Calculated properties

Pt2 Sc1 Zn1 (space group I-4m2, no. 119) was studied in r2SCAN meta-GGA, where its mean atomic volume equals 15.8 Å³ per atom.
A neutral Cr-site vacancy (VCr) (14-fold site) in Cr8 Rh1 (space group I4/mmm, no. 139) (cell size N_atoms = 27) was studied in DFT (PBEsol), where its mean density of states in a window of roughly ±0.4 eV centred on EF equals 1.027 states/eV per atom.
The (110) surface of Rb2AgNiF6 (space group Fm-3m) (8.9 Å film) was studied in r2SCAN meta-GGA, where its mean nearest-neighbour distance equals 2.115 angstrom, its slab thickness between the outermost nuclei equals 8.409 angstrom and its closest atom–atom distance equals 1.794 angstrom.
Within DFT (PBEsol), KNaNb2S6 (space group Cm) is found to have a bulk modulus of 35 GPa.
C3 Hf2 Nb1 (space group P-3m1, no. 164) was studied in LAK, where its mean density of states in a window of roughly ±0.4 eV centred on EF equals 0.226 states/eV per atom.
Within r2SCAN meta-GGA, Pt substituting for Pd in Sr2PdAuIn4 (space group Amm2) (1 in 4) is found to have an a of 7.863 angstrom, a unit-cell parameter b of 4.565 angstrom, a lattice constant c of 11.24 angstrom, a mean dopant–neighbour distance over the 9 closest atoms of 2.977 angstrom and a volumetric strain based on volume per atom of -0.118 %.
Within DFT (PBEsol), a 2D sheet of Mo1 Te2 (space group P-6m2, no. 187) (4L) is found to have an E_vac − E_CBM of 3.91 eV. In the lab, Mo1 Te2 (P63/mmc) shows an electron affinity of 4.14 eV (film, 5.6 nm, UPS valence edge combined with the Tauc gap).
A substitutional S dopant (SC) (site 1 of 2) in 2H graphite (C) (1 of 48 replaced) was studied in rVV10 (remark: doubtful: the cell's symmetry or starting geometry may have kept it from a lower structure), where its substitution energy equals 5.38 eV.